Simulation summary

evGW0@r2SCAN gives rhombohedral zirconium disulphide in #166 a theoretical min. direct gap of 2.788 eV.

DFT-HSE06 predicts that rhombohedral In2Ga2P3Sb in #160 (remark: doubtful) has a theoretical min. direct gap of 0.282 eV.

r2SCAN+D4 gives tetragonal magnesium selenate in #82 ((001) biaxial strain, ε = -0.75%) a theoretical min. direct gap of 5.029 eV.

DFT-HSE06 predicts that rhombohedral NaLi2BiBr6 in #148 has a theoretical min. direct gap of 4.335 eV.

DFT-HSE06 predicts that Cs4SiGeS6 in Cm (at 2 GPa) has a theoretical min. direct gap of 3.781 eV.

MS0 predicts that monoclinic aluminum orthotantalate in #13 (same cell size and shape as AlVO4) has a theoretical min. direct gap of 4.412 eV.

DFT-HSE06 gives tetragonal sodium metaniobate in #99 a theoretical min. direct gap of 4.071 eV. As measured, NaNbO3 (Pbcm) has a smallest direct gap of 4.45 eV (295 K, spectroscopic ellipsometry).

DD-r2SCANH gives orthorhombic silyl chloride in #36 (P = 4 GPa) a theoretical min. direct gap of 8.213 eV.

vdW-DF3-opt1 gives rhombohedral SrMgS2O8 in #148 ((0001) biaxial strain, ε = +3%) a theoretical min. direct gap of 6.070 eV.

DFT-HSE06 predicts that tetragonal tungstia in #129 ([001], [110] shear strain component = +4.5%) has a theoretical min. direct gap of 1.770 eV, a strain energy Es of 5.352 meV atom⁻¹ and a τ_shear of 2.747 GPa. When unstrained WO3 (P21/c) is measured, the smallest direct gap is 3.5 eV (direct optical gap, photoelectrochemical).

DD-r2SCANH gives monoclinic FrBrCl in #12 (P = 1 GPa) a theoretical min. direct gap of 4.375 eV.

M06 predicts that rhombohedral RbZn4P3 in #166 (same cell size and shape as KZn4P3) has a theoretical min. direct gap of 1.867 eV.

SCAN gives orthorhombic Ge3Si2 in #44 a theoretical min. direct gap of 0.554 eV.

WC predicts that zincblende gallium(III) antimonide ((110) biaxial strain, ε = -1.5%) (remark: doubtful: the gap is so narrow that the bands may be crossed or inverted) has a theoretical min. direct gap of 0.026 eV. Experimentally, unstrained GaSb (cubic, F-43m) has a band gap of 0.72 eV (300 K).

DFT-r2SCAN predicts that Al3P2Sb in I-4m2 (+2% uniaxial strain along [001], other dimensions held) has a theoretical min. direct gap of 1.536 eV.

LC-ωPBE predicts that tetragonal CsRbSr2P2 in #99 has a theoretical min. direct gap of 6.599 eV.